Formula  Symmetry  Case  expt.  Functional  Remark  Total magnetic moment per atom [μB/atom]
L10 NiFe  P4/mmm  -1.5% biaxial strain in the (100) plane  unstrained Fe0.5Ni0.5 (alloy, Fm-3m): saturation moment per atom 1.69 μB (experimental value quoted from Swartzendruber et al.)  GGA-PBEsol  -  1.56
ordered ScVGe0.5Si0.5  P4mm  -  -  GGA-PBEsol  -  0.13
TaCo2Ti  P4/mmm  -  -  GGA-PBEsol  -  0.00
VNa3O4  Pmn21  -  -  r²SCAN  -  0.00
NaLaRu2O6  P4/mmm  -  -  r²SCAN  -  0.00
CdFeOTe  Cmmm  -  -  GGA-PBE  -  0.00
Ba3RuFeO6  R-3c  -  -  PBE+U  -  0.55
Ni8EuGe3  C2/c  -  -  PBE+U  -  0.58
corundum-type V2O3  R-3c  +3% uniaxial strain along [0001], other dimensions held  -  GGA-PBE  -  0.46
Ge2VSbTe5  P3m1  -  -  rev-vdW-DF2  -  0.23
ilmenite TiNiO3  R-3  -  saturation moment per atom 0.446 μB (in a saturating field, 1.5 K, pulsed-field magnetisation)  GGA-PBE  -  0.40
MnCsAsO4  Pnma  -  -  PBE+U  -  0.00
VOCl  P2/c  -  -  LDA  -  0.00
Fe3C  Pnma  ε_biax = +1.5% in the (100) plane  unstrained Fe3C (cementite, Pnma): saturation moment per atom 1.2 μB (291 K, average per Fe atom at 18 C)  LDA  -  1.36
CrV2Li6F18  C2/m  -  -  r²SCAN  -  0.15
Sn4Ir3Fe  R3  ε_biax = +2.4% in the (0001) plane  -  BLYP  not the ground state  0.18